Simulation summary

Pb2VO4 (I4/mmm) by optB86b-vdW -> atomic volume 13 Å^3/atom
tin oxide SnO2 (Ima2, orthorhombic) by HSE06 -> theoretical VBM–CBM gap 4.1 eV; vs lab value: SnO2 (phase not stated): band gap 3.5 eV (before swift heavy ion irradiation)
intermetallic Ag2CuAl (P2/m, monoclinic) by PBEsol -> compression modulus 127 GPa
cadmium zinc tin selenide CdZnSnSe4 (I-4, tetragonal), +2% biaxial strain parallel to (001) by r²SCAN+D3(BJ) -> E_strain 2.921 meV/atom, direction-averaged in-plane stress σ_ip (positive for tension) 0.846 GPa
Cd4SSeTe2 (I-42m, tetragonal) by MACE-MPA-0 (machine-learned potential) -> atomic volume 32 Å^3/atom
SnSi3 (R-3m) by HSE12s -> theoretical VBM–CBM gap 0.6 eV
chalcopyrite CdSiP2, under uniaxial strain of +3.6% in the [110] direction by HSE06 -> theoretical VBM–CBM gap 1.8 eV; vs lab value: unstrained CdSiP2 (chalcopyrite, I-42d): band gap 2.2 eV (298 K)
silver indium gallium fluoride Ag2InGaF6 (C2/m, monoclinic), using the Ag2AuGaF6 cell parameters by PET-MAD-S 1.6 (machine-learned potential) (remark: without LO-TO splitting) -> highest Γ-point phonon frequency 543 cm-1
GeF4 (I-43m, cubic), at 6 GPa by vdW-DF-cx -> atomic volume 13 Å^3/atom; vs lab value: GeF4 (I-43m) at ambient pressure: volume 16.50 Å³/atom (diffraction)
barium lanthanum sulfide Ba2LaS3 (P-3m1, trigonal), using the Ca2LaS3 cell parameters by PBEsol (remark: without LO-TO splitting) -> highest Γ-point phonon frequency 313 cm-1
magnesium nickel gold nitride MgNi2AuN (P4/mmm, tetragonal) by HSE06 -> atomic volume 12 Å^3/atom
Ga2In2AsP2Sb (P2, monoclinic), +2% biaxial (100) strain at constant perpendicular cell length by r2SCAN (remark: without LO-TO splitting) -> highest Γ-point phonon frequency 297 cm-1
iridium fluoride IrF3 (R-3c, rhombohedral) by r2SCAN -> length of lattice vector a 4.944 Å, lattice constant c 13.78 Å, density 8.511 g/cm³, avg. NN distance r_NN 2.019 Å, average distance from Ir to its 6 nearest neighbors 2.019 Å; vs lab value: a = 4.94, c = 13.819 Å (VF3 type)
Sn3GeS2Se6 (P3m1, trigonal), +0.8% biaxial strain parallel to (0001) by rVV10 -> frequency of the lowest Γ-point optical mode (negative values denote imaginary frequencies) 16.25 cm-1
alpha-O (C2/m) by rVV10 (remark: doubtful) -> atomic volume 17 Å^3/atom
intermetallic MgZrIrRh (F-43m, cubic) by r2SCAN -> atomic volume 16 Å^3/atom
ZnAg2SiTe4 (I-42m, tetragonal) by r2SCAN -> hole effective mass m_h* harmonically averaged over directions 0.187 m_0, maximum zone-centre phonon frequency ω_max of the modelled cell 343.5 cm-1
lithium aluminum rhodium oxide Li2AlRhO4 (P2/m, monoclinic) by PBEsol -> theoretical lowest direct band-gap energy E_dir 1.460 eV
intermetallic HfFeIrTl (F-43m, cubic) by r2SCAN (remark: without LO-TO splitting) -> highest Γ-point phonon frequency 200 cm-1
ZnAgSbO4 (I-4, tetragonal) by PBEsol -> frequency of the lowest Γ-point optical mode (negative values denote imaginary frequencies) 42.15 cm-1
intermetallic HfRu2In (Fm-3m, cubic) by RPA@r²SCAN -> heat of formation -0.5 eV atom⁻¹
TaRh2 (Cmmm), -0.8% biaxial strain in the (001) plane by rVV10 -> N(E) within ~0.2 eV of E_F 0.514 states/eV per atom
TiNi3Li2 (P4/mmm) by LDA -> atomic volume 11 Å^3/atom
hafnium vanadium carbide HfV2C (Cmmm, orthorhombic) by PBEsol -> heat of formation -0.4 eV atom⁻¹